DFT results

W$_{3}$Mo$_{3}$SrS$_{8}$ in No. 1 by DFT (r2SCAN) → volumetric mass density 6.754 g/cm^3
ordered MnCoSi$_{0.75}$Ge$_{0.25}$ in No. 6 by DFT (r2SCAN) → volumetric mass density 6.910 g/cm^3, average nearest-neighbor distance ⟨d$_{NN}$⟩ 2.351 Å, a 5.812 Å, cell parameter along the b axis 3.729 Å, unit cell dimension c 6.789 Å, lattice angle β of the conventional cell 90.27 deg
PtZrGe in No. 62 by DFT (r2SCAN) → volumetric mass density 11.60 g/cm^3, average nearest-neighbor distance ⟨d$_{NN}$⟩ 2.617 Å, a 6.694 Å, cell parameter along the b axis 3.988 Å, unit cell dimension c 7.698 Å, average nearest-neighbor distance around Pt (CN = 4) 2.567 Å [expt.: a = 6.658, b = 3.975, c = 7.665 Å (295 K, diffraction, on the paper's own axes)]
ordered Co$_{2}$Si$_{0.75}$Ge$_{0.25}$ in No. 6 by DFT (PBEsol) → volumetric mass density 8.314 g/cm^3, average nearest-neighbor distance ⟨d$_{NN}$⟩ 2.294 Å, a 4.846 Å, cell parameter along the b axis 3.690 Å, unit cell dimension c 7.018 Å, lattice angle β of the conventional cell 90.14 deg
ordered Hf$_{2}$Ir$_{2}$CoNiAl$_{0.5}$Ga$_{1.5}$ in No. 42 by DFT (PBEsol) → volumetric mass density 13.92 g/cm^3, average nearest-neighbor distance ⟨d$_{NN}$⟩ 2.649 Å, a 8.706 Å, cell parameter along the b axis 8.707 Å, unit cell dimension c 12.30 Å, average nearest-neighbor distance around Al (CN = 8) 2.639 Å
VTaP$_{2}$O$_{10}$ in No. 99 by DFT (r2SCAN) → volumetric mass density 4.641 g/cm^3, average nearest-neighbor distance ⟨d$_{NN}$⟩ 1.573 Å, a 6.290 Å, unit cell dimension c 4.104 Å, average nearest-neighbor distance around Ta (CN = 6) 1.988 Å, average nearest-neighbor distance around V (CN = 6) 1.947 Å
ordered Ba$_{0.75}$Sr$_{0.25}$SbH in No. 1 by DFT (PBEsol) → volumetric mass density 5.140 g/cm^3, average nearest-neighbor distance ⟨d$_{NN}$⟩ 2.232 Å, a 5.380 Å, cell parameter along the b axis 8.339 Å, unit cell dimension c 8.349 Å, average nearest-neighbor distance around Ba (CN = 2) 3.013 Å
YLaBa$_{8}$O$_{10}$ in No. 75 by DFT (r2SCAN) → volumetric mass density 6.191 g/cm^3, average nearest-neighbor distance ⟨d$_{NN}$⟩ 2.507 Å, a 8.550 Å, unit cell dimension c 5.454 Å, average nearest-neighbor distance around La (CN = 5) 2.490 Å, average nearest-neighbor distance around Y (CN = 5) 2.296 Å